DFT results

PtNi5 (C2/m) / DFT-PBEsol / DOS(E_F) 1.714 states/eV per atom / DOS spin polarization near E_F -80.15 % / highest spin moment of any atom 0.689 Bohr magnetons
WVS3Se (P3m1) / DFT-HSE06 / magnetic moment 0.17 μ_B/atom
hexagonal GST-147 / LDA (VWN) (remark: doubtful: the gap is so narrow that the bands may be crossed or inverted) / calculated min. direct gap 0.074 eV
ordered Hf0.5Ti0.5S2 (I-4m2), +1% biaxial strain in the (100) plane / DFT-r2SCAN / unit cell dimension c 10.86 Å / ρ 4.423 g/cm3 / mean distance to the closest neighbouring atom 2.437 Å / min. S–1NN distance 2.389 Å / d_max from S to its first coordination shell 2.521 Å / ε_zz (z normal to the (100) plane) -0.438 %
NbSiO4 (Cmmm) / r²SCAN+D3(BJ)-ATM / bulk elastic modulus 294 GPa
ordered ZnSe0.5Te0.5 (Pmn21) / DFT-PBEsol / bulk elastic modulus 56 GPa
zeta-niobium pentoxide, -0.8% uniaxial strain along [010] / DFT-PBEsol / d_max from O to its first coordination shell 2.198 Å / mean transverse strain ε_trans 0.222 %
Ga3InCu4O8 (C2/m), +1.6% biaxial strain in the (001) plane / MACE-MPA-0 (machine-learned potential) / energy difference ΔE with respect to the unstrained lattice 4.003 meV atom⁻¹ / average in-plane stress (tensile positive) 3.281 GPa
CoTa (Pm-3m) / DFT-PBEsol (remark: not the ground state) / volume 13.9 Å3/atom
Sc2Ge2Se5 (P-3m1) / rev-vdW-DF2 / ρ 4.955 g/cm3 / mean distance to the closest neighbouring atom 2.718 Å / length of lattice vector a 3.913 Å / unit cell dimension c 15.92 Å / average distance from the Se site to its first coordination shell 2.772 Å
ordered SnS0.5Te0.5, free-standing 2D crystal, +1% biaxial strain in its plane / HSE06@PBE / IP 4.24 eV
CuI (P4/nmm) / PBE+D3(BJ) (remark: without LO-TO splitting) / ω_max(Γ) 159 cm-1 [experimental value: CuI (F-43m): highest zone-centre phonon 133 cm⁻¹ (single crystal, 80 K, Raman)]
SiGeC4P8 (P-43m) / DFT-PBE / volume 56.5 Å3/atom
PbLi2GeSe4 (I-4) / SevenNet-0+D3(BJ) (machine-learned potential) / volume 26.6 Å3/atom
H12CuSnN2O6 (P-1), -3% biaxial strain in the (100) plane / DFT-HSE06 / highest spin moment of any atom 0.710 Bohr magnetons
corundum-type titanium(III) oxide / DFT (LDA) (remark: doubtful) / D(E) averaged from about 0.2 eV below to about 0.2 eV above E_F 0.409 states/eV per atom
delafossite CuInO2 (R-3m), +1.5% biaxial strain in the (0001) plane / DFT-PBE / ε_zz (z normal to the (0001) plane) -0.915 %
Fe2Co3PtNi6 (Pm), -2% biaxial strain in the (010) plane / DFT-PBEsol / magnetic moment 1.17 μ_B/atom
ReMoS2Se2, free-standing 2D crystal, -1.6% biaxial strain in its plane / DFT-PBE / electron work function 4.33 eV
GeSb2Se4, sheet, +1% uniaxial strain in its plane, at right angles to a shortest lattice vector / DFT-r2SCAN (remark: doubtful) / electron affinity 4.74 eV
perovskite cesium cadmium fluoride, +3.6% uniaxial strain along [001], other dimensions held / HSE06@PBE / calculated min. direct gap 6.358 eV
AlInO3 (R32), R32 order with 12% unlike pairs / DFT-r2SCAN (remark: doubtful: it includes the strain energy of another functional's geometry) / formation energy from the elements -2.46 eV/atom
Cd7Sb (P4/mmm) / SCAN (remark: doubtful) / D(E) averaged from about 0.2 eV below to about 0.2 eV above E_F 0.408 states/eV per atom
TiFeTe4 (P2/m), -3% biaxial strain in the (100) plane / rVV10 / volume 26.0 Å3/atom